DFT results

1. KNa2Bi [Fm-3m]: r2SCAN+rVV10 average volume per atom 29.8 Å3/atom
2. MnCrBr4 [P21212]: r2SCAN+U+rVV10 average volume per atom 26.5 Å3/atom
3. zirconium cadmium oxide Zr$_{2}$Cd$_{4}$O [R$\bar{3}$m]: r²SCAN average volume per atom 18.8 Å3/atom
4. Na$_{2}$MnTeO$_{6}$ [P$\bar{3}$1c]: PBE average volume per atom 12.4 Å3/atom
5. cubic BaCl$_{2}$, non-spin-polarized: r²SCAN average volume per atom 33.0 Å3/atom [lab value: BaCl2 (Fm-3m): volume 32.95 Å³/atom (diffraction)]
6. cobalt manganese fluoride Co$_{3}$MnF$_{12}$ [C2/c]: r2SCAN+U average volume per atom 12.0 Å3/atom
7. potassium telluride K$_{2}$Te$_{3}$ [Pnma]: r2SCAN+rVV10 average volume per atom 36.8 Å3/atom [lab value: volume 37.70 Å³/atom (diffraction)]
8. sodium manganese chloride NaMnCl$_{3}$ [R3c]: r2SCAN+U average volume per atom 23.0 Å3/atom [lab value: NaMnCl3 (R-3): volume 23.36 Å³/atom (diffraction)]
9. SrTeO2F4 [P21/m]: r²SCAN average volume per atom 16.8 Å3/atom
10. LuCo2GeSi [P4/nmm]: r²SCAN average volume per atom 14.4 Å3/atom
11. TmAu3 [Pmmn]: r²SCAN average volume per atom 19.2 Å3/atom [lab value: volume 18.83 Å³/atom (diffraction)]
12. NaTl$_{3}$ intermetallic [P6$_{3}$/mmc]: r²SCAN average volume per atom 28.2 Å3/atom
13. ordered Na$_{2.5}$Li$_{0.5}$As [Pmmn]: PBE average volume per atom 23.8 Å3/atom
14. LuMg2TaN4 [C2/c]: r²SCAN average volume per atom 11.3 Å3/atom
15. strontium ruthenium oxide SrRu$_{2}$O$_{6}$ [C2/m]: r²SCAN average volume per atom 14.1 Å3/atom
16. MnClF [Pmn2$_{1}$]: r2SCAN+U+rVV10 average volume per atom 16.6 Å3/atom